Computed values

Q: What does TPSS give for barium hexafluorogermanate in R-3m (+1.6% (0001) biaxial strain)?
A: The volume is 14.5 Å³/atom.
In the lab, unstrained BaGeF6 (R-3m) shows a volume of 13.63 Å³/atom (diffraction).

Task: estimate the PBEsol result for Ge4NiRu in R-3m (uniaxially strained by +1% along [11-20]).
Answer: volume 16.0 Å³/atom

Q: What does PBEsol give for C3Hf2Ta in P-3m1?
A: The elastic constant C33 is 540.0 GPa, the elastic constant C44 is 233.7 GPa, the Drude plasma energy (mean over directions) is 5.166 eV, the Drude plasma energy (in the basal plane) is 5.182 eV, the Drude plasma energy (along c) is 5.134 eV and the resistivity times mean free path, ρλ (mean over directions) is 13.50 10⁻¹⁶ Ω m².

Q: What does SevenNet-0 (machine-learned potential) give for rock-salt lanthanum arsenide in Fm-3m?
A: The longitudinal speed of sound in a polycrystal is 4.037 km/s, the transverse speed of sound in a polycrystal is 2.096 km/s and the elastic Debye temperature is 226.1 K.

Task: estimate the HSE06 result for InN3Sc2 in Immm (strained +4.5% in shear between [100] and [010]).
Answer: computed band gap 2.19 eV

Task: estimate the PBE+D3(BJ) result for ordered SnReS3.5Se0.5 in P3m1.
Answer: density of states within about 0.4 eV of the Fermi level 0.396 states/eV per atom

Task: estimate the r2SCAN+rVV10 result for BePbSTe in R3m (uniaxially strained by +2.4% along [11-20]).
Answer: mean Fermi velocity 11.20 10⁵ m/s

Task: estimate the HSE06 result for B3 aluminum phosphide.
Answer: computed smallest direct gap 4.393 eV
As measured, it has a smallest direct gap of 3.63 eV (zincblende, at zone centre, extrapolated to 0 K).

Task: estimate the PBE+U result for Sr2TiTaO6 in P4/mmm.
Answer: volume 13.0 Å³/atom

Q: What does PBEsol give for CGePbSn in P3m1?
A: The volume is 22.0 Å³/atom.

Q: What does revPBE+D3(BJ) give for BiCuSe2 in R-3m?
A: The volume is 21.3 Å³/atom.

Q: What does PBE give for a two-dimensional structure of NbReS4 (in-plane ε_xx = ε_yy = +1.6%)?
A: The electron affinity is 4.71 eV.